{"compound": "SnSrTi2O6", "space_group": "#99", "method": "PBE+U", "remark": "doubtful", "harmonic average of the effective mass of holes over crystal directions [m_0]": 0.738}
{"compound": "CsRbClI", "space_group": "#99", "system": "-2.4% biaxial strain in the (001) plane", "method": "PBE0@PBE", "calculated lowest direct bandgap [eV]": 5.910}
{"compound": "Al2O3", "space_group": "#160", "system": "+0.75% biaxial strain in the (0001) plane", "observed": "unstrained Al2O3 (R-3c): volume = 8.47 Å³/atom (diffraction)", "method": "SevenNet-l3i5 (machine-learned potential)", "mean atomic volume [Å³ per atom]": 9.4}
{"compound": "Cs2Cu2Br5I", "space_group": "#42", "system": "on the lattice of Cs2Au2Br5I", "method": "TPSS", "calculated band gap E_g [eV]": 0.57}